Computed values

r2SCAN+rVV10 run on OsOF5 (Pna2_1, #33) finished: V/N = 13 Å³ per atom; vs measured: volume = 13.79 Å³/atom (133 K, diffraction)